DFT results

HSE predicts that LiNaO (I4/mmm) has a calculated band gap of 1.46 eV. GGA-PBEsol gives GeO2 (I4/mmm) a density of 2.708 g/cm³, a mean distance to the nearest neighbour of 1.725 Å, a lattice constant a of 9.559 Å, a lattice constant c of 5.617 Å and a mean distance from the Ge site to its 4 nearest neighbours of 1.727 Å. In experiments on GeO2 (phase not stated), the density is 4.228 g/cm³ (given as specific gravity). SevenNet-l3i5 (machine-learned potential) gives ThPdSn (F-43m) (in the ThNiSn lattice) a lowest optical phonon at the zone centre (negative if imaginary) of 110.4 cm⁻¹. PET-OMAD-S (machine-learned potential) gives ZrNbSi2 (Pmc21) a formation energy of -0.85 eV/atom. GGA-PBE predicts that sphalerite ZnTe (at 3 GPa) has a volume of 27.8 Å³/atom. Experiment gives ZnTe (F-43m) at ambient pressure a volume of 28.22 Å³/atom (diffraction). CHGNet 0.3.0 (machine-learned potential) predicts that PdNi (R-3m) ((0001) in-plane biaxial strain of +1.5%) has a volume of 13.6 Å³/atom. GGA-PBE predicts that SiSn (P63mc) ([1-100] axis strained by +2%, remaining dimensions unchanged) has a lowest optical phonon at the zone centre (negative if imaginary) of 50.26 cm⁻¹. GW (G0W0 from PBE) predicts that SnSiO4 (C2) ((010) in-plane biaxial strain of +2.4%) has a calculated band gap of 4.72 eV. PET-OMat-S (machine-learned potential) gives Cd2SbCl (R-3m) a volume of 28.0 Å³/atom. GGA-PBE predicts that FeCoNi2 (Fm-3m) (remark: doubtful: it includes the strain energy of another functional's geometry) has a formation energy of 0.14 eV/atom. MACE-MPA-0+D3(BJ) (machine-learned potential) predicts that alpha-quartz BeF2 (P3121) (+1.5% biaxial strain in (0001), no Poisson relaxation) has an energy relative to the unstrained cell of 1.118 meV/atom and a mean in-plane stress, positive in tension of 1.006 GPa. GGA-PBE gives NiAs-type MoN (P63/mmc) ((0001) in-plane biaxial strain of +1%) a volume of 10.2 Å³/atom. Experiment gives unstrained MoN (P63mc) a volume of 10.01 Å³/atom (diffraction).